Calculated properties

orthorhombic RhMo₃Nb₄ (space group Pmmm, no. 47) by r²SCAN -> shear modulus 82.9 GPa, Young's modulus 221 GPa, Poisson ratio 0.34, density 9.59 g/cm³, hydrostatic bulk modulus 226 GPa, universal anisotropy index 0.54
hexagonal AlPtHf (space group P6̄2c, no. 190) by r²SCAN -> shear modulus 63.8 GPa, Young's modulus 171 GPa, Poisson ratio 0.34, density 12.8 g/cm³, hydrostatic bulk modulus 175 GPa, universal anisotropy index 2.7
monoclinic Zr₂Hf₂C₃ (space group C2/m, no. 12) by r²SCAN -> shear modulus 135 GPa, Young's modulus 325 GPa, Poisson ratio 0.21, density 9.35 g/cm³, hydrostatic bulk modulus 184 GPa, universal anisotropy index 0.04
monoclinic bismuth sulfide (space group C2/m, no. 12) by r2SCAN+rVV10 -> shear modulus 20.4 GPa, Young's modulus 54.1 GPa, Poisson ratio 0.33, density 6.55 g/cm³, hydrostatic bulk modulus 52.4 GPa, universal anisotropy index 0.77 [experimental value: Bi2S3 (Pnma): Young's modulus = 41.5 GPa, density = 7 g/cm³, bulk modulus = 36.6 GPa]
tetragonal InPd₆W (space group P4/mmm, no. 123) by r²SCAN -> shear modulus 76.6 GPa, Young's modulus 203 GPa, Poisson ratio 0.32, density 12.6 g/cm³, hydrostatic bulk modulus 190 GPa, universal anisotropy index 0.27
RbAgThS3 (space group Cmcm) by r2SCAN+rVV10 -> shear modulus 21.8 GPa, Young's modulus 54.2 GPa, Poisson ratio 0.24, density 5.39 g/cm³, hydrostatic bulk modulus 31.4 GPa, universal anisotropy index 1.6
AgZn2Te3 (space group Cc) by r2SCAN+rVV10 -> shear modulus 10.9 GPa, Young's modulus 30.5 GPa, Poisson ratio 0.40, density 5.98 g/cm³, hydrostatic bulk modulus 50.9 GPa, universal anisotropy index 2.1
orthorhombic Ni₆WSb (space group Pmm2, no. 25) by r²SCAN -> shear modulus 80.3 GPa, Young's modulus 215 GPa, Poisson ratio 0.34, density 11.4 g/cm³, hydrostatic bulk modulus 226 GPa, universal anisotropy index 0.34